Calculated properties

In experiments on Ni3Fe (Pm-3m), the C11 is 250.8 GPa (rectangular parallelepiped resonance), the C12 is 153.8 GPa (rectangular parallelepiped resonance) and the C44 is 123 GPa (rectangular parallelepiped resonance). We ran EAM (force field) on L12 Ni3Fe [Pm-3m] and found that its Voigt–Reuss–Hill shear modulus is 69.89 GPa, its Hill Young's modulus E$_H$ is 182.9 GPa, its C$_{11}$ is 202.1 GPa, its C$_{12}$ is 137.8 GPa, its C$_{44}$ is 116.8 GPa and its VRH Poisson's ratio is 0.308.
When AlGeSiO$_6$ [P2] is calculated with DFT (LDA), the smallest first-neighbour distance of germanium is 1.724 Å and the first-shell Ge bond distance (max.) is 1.747 Å.
When VPtSSe$_3$ [P3m1] (strained +4.5% in shear between [1$\bar{1}$00] and [0001]) is calculated with DFT-HSE06, the calculated E$_{gap}$ is 0.0 eV.
We ran rev-vdW-DF2 on Ge$_2$ZnO$_3$ [P4mm] and found that its formation energy per atom is -1.2 eV atom⁻¹.
When RuCo$_2$NiSi$_8$ [P2/m] is calculated with DFT-PBEsol, the average DOS within approximately ±0.4 eV of the Fermi level is 0.360 states/eV per atom.
When LaYV$_2$O$_6$ [Pmn2$_1$] (strained +3% in shear between [001] and [100]) is calculated with DFT-PBEsol, the net magnetization is 0.4 μB per atom.
We ran DFT-PBE on Pb$_8$S$_2$Se$_3$Te$_3$ [Pmm2] (under uniaxial strain of -1% in the [001] direction) and found that its lattice parameter a is 4.456 Å, its length of lattice vector b is 8.912 Å, its cell parameter along the c axis is 12.79 Å, its ρ$_{calc}$ is 7.654 g cm⁻³, its nearest-neighbor distance averaged over all atoms is 2.983 Å and its smallest first-neighbour distance of tellurium is 3.093 Å.
We ran RPBE on ordered MnGa$_{0.5}$Al$_{0.5}$ [Pmmm] (AFM, alternating (010) planes) and found that its average DOS within approximately ±0.4 eV of the Fermi level is 0.605 states/eV per atom, its maximum local spin moment is 2.702 μB and its energy difference ΔE with respect to the ferromagnetically initialised state is 15.64 meV per Mn atom.
Measurements on Se (P3121) find a band gap of 1.8 eV (hexagonal selenium, quoted experimental value). We ran PBE+D3(BJ) on Se [P3$_1$21] and found that its calculated E$_{gap}$ is 0.4 eV.
We ran DFT-PBE on IrNi$_3$GeSi$_3$ [Pm] and found that its atomic volume is 13 A^3/atom.
We ran WC on TaVGe$_2$Si$_2$ [Cm] and found that its Fermi-level density of states is 0.338 states/eV per atom.
We ran HSE06@PBE on Pb2Bi2Se5 [P-3m1] (-1% biaxial strain in the (0001) plane) and found that its calculated E$_{gap}$ is 0.8 eV.
We ran DFT-PBEsol on VFeN2 [P-4m2] (-3% uniaxial strain along [100]) and found that its net magnetization is 0.1 μB per atom.
We ran DFT (LDA) on TiSi2N4 [R3m] and found that its calculated E$_{gap}$ is 1.5 eV.
We ran AM05 on GeSi$_2$N$_4$ [Pm] (uniaxially strained by -3% along [001], zero transverse strain) and found that its electron band mass is 0.42 mₑ.
When ordered Sn$_{0.4}$Ge$_{0.3}$Si$_{0.3}$ [Imm2] (under uniaxial strain of -1.5% in the [001] direction) is calculated with DFT-r2SCAN (remark: doubtful), the average DOS within approximately ±0.2 eV of the Fermi level is 0.042 states/eV per atom.